TiNbB$_{3}$ [Cmcm, No. 63]
functional: r2SCAN
volume: 10 Å³ per atom

orthorhombic perovskite ScVO$_{3}$
functional: r2SCAN+U
volume: 10 Å³ per atom

LiInO2 [P4/nmm]
functional: r2SCAN
volume: 11 Å³ per atom

MgIn$_{2}$GeN$_{4}$ [I$\bar{4}$, No. 82]
functional: r2SCAN
volume: 14 Å³ per atom

NaCaBe$_{2}$(BO$_{3}$)$_{2}$F [Cc, No. 9]
functional: r2SCAN
volume: 10 Å³ per atom
measured: volume = 10.10 Å³/atom (293 K, diffraction)

Li$_{2}$Ni$_{3}$Zn$_{4}$ [P$\bar{3}$m1, No. 164]
functional: PBEsol
volume: 12 Å³ per atom

PtAg$_{2}$ [P$\bar{3}$m1, No. 164]
functional: r2SCAN
volume: 16 Å³ per atom

Ba$_{3}$FeSbO$_{7}$ [Cmcm, No. 63]
functional: r2SCAN
volume: 15 Å³ per atom

Ca3ZrSi2O9 [P21/c]
functional: r2SCAN
volume: 13 Å³ per atom
measured: volume = 13.05 Å³/atom (diffraction)

FeIrO$_{4}$ [Cmmm, No. 65]
functional: r2SCAN
volume: 10 Å³ per atom

Ba$_{3}$Ru$_{2}$O$_{9}$ [R$\bar{3}$c, No. 167]
functional: r2SCAN
volume: 14 Å³ per atom

Y$_{2}$Al$_{3}$Si [P6/mmm, No. 191], spin polarization neglected
functional: r2SCAN
volume: 21 Å³ per atom

YMnO3 [P63cm]
functional: PBEsol
volume: 12 Å³ per atom
measured: volume = 12.52 Å³/atom (200 K, diffraction)

Th$_{2}$C [Fd$\bar{3}$m, No. 227], spin polarization neglected
functional: r2SCAN
volume: 25 Å³ per atom

CdZn3S4 [P-43m]
functional: HSE06
volume: 21 Å³ per atom

V$_{6}$O$_{5}$F$_{19}$ [Cm, No. 8]
functional: r2SCAN+U+rVV10
volume: 12 Å³ per atom

MnFe6Al3 [P21/m]
functional: r2SCAN
volume: 13 Å³ per atom

Ti$_{2}$ZnAl [P4/mmm, No. 123]
functional: r2SCAN
volume: 16 Å³ per atom

pilsenite (Bi$_{4}$Te$_{3}$) [R$\bar{3}$m, No. 166]
functional: LDA
volume: 33 Å³ per atom
measured: volume = 34.22 Å³/atom (diffraction)

NbNi$_{12}$Sb$_{3}$ [P4/mmm, No. 123]
functional: r2SCAN
volume: 12 Å³ per atom

Sr2MnReO6 [C2/m]
functional: r2SCAN+U
volume: 13 Å³ per atom

β-tellurium(VI) oxide
functional: r2SCAN
volume: 12 Å³ per atom
measured: volume = 11.35 Å³/atom (diffraction)

barium digermanate [Cmce, No. 64]
functional: r2SCAN
volume: 12 Å³ per atom

monoclinic diarsenic triselenide [P2$_{1}$/c, No. 14]
functional: r2SCAN+rVV10
volume: 26 Å³ per atom
measured: volume = 25.62 Å³/atom (diffraction)

uranium difluoride dioxide [R$\bar{3}$m, No. 166]
functional: r2SCAN
volume: 17 Å³ per atom
measured: volume = 16.03 Å³/atom (diffraction)

Mn$_{3}$Ni [P6$_{3}$/mmc, No. 194]
functional: r2SCAN
volume: 13 Å³ per atom

La$_{4}$BiTe$_{3}$ [I4/mmm, No. 139]
functional: r2SCAN+rVV10
volume: 34 Å³ per atom

Ba$_{2}$MgH$_{6}$ [P$\bar{3}$m1, No. 164]
functional: r2SCAN+rVV10
volume: 14 Å³ per atom

Sr$_{3}$B$_{2}$S$_{6}$ [C2/c, No. 15]
functional: HSE06
volume: 24 Å³ per atom
measured: volume = 23.05 Å³/atom (diffraction)

Ba$_{2}$Pb$_{2}$CuFeO$_{6}$ [Pnc2, No. 30]
functional: r2SCAN+U
volume: 17 Å³ per atom

Ge$_{2}$Te$_{3}$ [R$\bar{3}$m, No. 166]
functional: vdW-DF-cx
volume: 27 Å³ per atom

LaMnSi2 [Cmcm]
functional: revTPSS
volume: 18 Å³ per atom
measured: volume = 18.86 Å³/atom (293 K, diffraction)